DFT results

| formula | space group | system | method | remark | result | lab value |
|---|---|---|---|---|---|---|
| InAl₅P₂As₄ | P3m1, #156 | - | SCAN | - | theoretical smallest direct gap 1.597 eV | - |
| Na4UO5 | I4/m | - | r²SCAN0 | - | theoretical smallest direct gap 5.121 eV | - |
| AgAlO2 | P63/mmc | - | DD-r²SCANH | - | theoretical smallest direct gap 4.566 eV; median optical transition energy 7.186 eV | - |
| Ga3Al3P4N2 | P3m1 | -1.2% biaxial strain in the (11-20) plane | r²SCAN | - | theoretical smallest direct gap 0.318 eV | - |
| Ag₂CdSnTe₄ | I-42m, #121 | - | M11 | - | theoretical smallest direct gap 4.510 eV; median optical transition energy 8.512 eV | - |
| SrSb₄O₆Br₂ | I4/mmm, #139 | +1.5% biaxial strain parallel to (001), zero out-of-plane strain | r²SCAN+D3(BJ)-ATM | - | theoretical smallest direct gap 0.770 eV | - |
| InGa₃Sb₃As | R3m, #160 | uniaxially strained by -1% along [11-20] | HSE | - | theoretical smallest direct gap 0.526 eV | - |
| Cd₄Hf₃SnO₁₂ | P-1, #2 | uniaxially strained by +1.5% along [001] | GGA-PBEsol | - | theoretical smallest direct gap 2.110 eV | - |
| HfZr3S6Se2 | R-3m | on the lattice of TiZr3S6Se2 | r²SCAN | - | theoretical smallest direct gap 0.335 eV | - |
| Cs₆TeSO₈F₂ | F-43m, #216 | -3% (111) biaxial strain | r²SCAN | - | theoretical smallest direct gap 2.973 eV | - |
| ZrPtSSe₃ | Pm, #6 | - | HSE06+D3 | - | theoretical smallest direct gap 1.230 eV; G_Hill 19.80 GPa; Hill-averaged Young's modulus 49.18 GPa; polycrystalline Poisson's ratio ν (Hill average) 0.242 | - |
| Ga₆AlPSb₆ | Imm2, #44 | -2% (001) biaxial strain | B3LYP+SOC | - | theoretical smallest direct gap 1.040 eV | - |
| Pb₂SeS | P-4m2, #115 | - | DFT-LDA | doubtful: the gap is so narrow that the bands may be crossed or inverted | theoretical smallest direct gap 0.648 eV | PbS0.5Se0.5 (alloy, Fm-3m): band gap 0.33 eV (300 K) |
| Rb3SF | Pm-3m | - | GW (G0W0 from r²SCAN) | - | theoretical smallest direct gap 4.072 eV; median optical transition energy 8.422 eV | - |
| tin(II) bromide (SnBr₂) | P4₂/mnm, #136 | - | HSE | - | theoretical smallest direct gap 2.336 eV | SnBr2 (Pnma): band gap 3.4 eV (powder, 300 K, diffuse reflectance) |
| HfAsO₄F | C2/m, #12 | - | HSEsol | - | theoretical smallest direct gap 6.672 eV | - |